Simulation summary

| compound | symmetry | system | functional | remark | result | experiment |
|---|---|---|---|---|---|---|
| tetragonal Mo5Ge3 | I4/mcm, tetragonal | - | PBEsol | - | formation energy -0.17 eV/atom | - |
| fluorite-type CoSi2 | - | biaxial ε_∥ = -1%, (001) plane | SevenNet-l3i5 (machine-learned potential) | - | lowest optical phonon at the zone centre (negative if imaginary) 286.9 cm⁻¹ | - |
| Si2CGe | Cm | +1.2% uniaxial strain along [100] | LDA | - | volume 14.7 Å³/atom | - |
| half-Heusler PtYSb | - | biaxial ε_∥ = -1%, (001) plane | PBE | doubtful: the gap is so narrow that the bands may be crossed or inverted | calculated band gap 0.14 eV | unstrained PtYSb (F-43m): band gap = 0.16 eV (high-temperature resistivity) |
| hexagonal VWS2Se2 | P-6m2, hexagonal | -1% [1-100] uniaxial strain | LDA | - | magnetic moment 0.00 μB/atom | - |
| ZnCo | Pm-3m | - | PBEsol | - | magnetic moment 0.31 μB/atom | - |
| tetragonal NbZrN2 | P4/mmm, tetragonal | - | PBEsol | - | volume 11.1 Å³/atom | - |
| MgCr4Se8 | R3m | - | MACE-MPA-0 (machine-learned potential) | doubtful; without LO-TO splitting | highest zone-center phonon 237 cm-1 | - |
| trigonal C5Si7 | P3m1, trigonal | [1-100]–[0001] shear strain: +1.8% | PET-MAD-S 1.6 (machine-learned potential) | - | energy relative to the unstrained cell 1.204 meV/atom; shear stress 1.881 GPa | - |
| cubic NiCu7 | Fm-3m, cubic | biaxial ε_∥ = -1.6%, (001) plane | EAM (force field) | - | energy relative to the unstrained cell 2.843 meV/atom; mean in-plane stress, positive in tension -2.551 GPa | - |
| tetragonal In2PAs | P-4m2, tetragonal | +4.5% [001] uniaxial strain | PET-OMAD-S (machine-learned potential) | - | volume 27.1 Å³/atom | - |
| trigonal AlGa2P2As | P3m1, trigonal | - | GFN1-xTB (tight binding) | - | lowest optical phonon at the zone centre (negative if imaginary) 54.50 cm⁻¹ | - |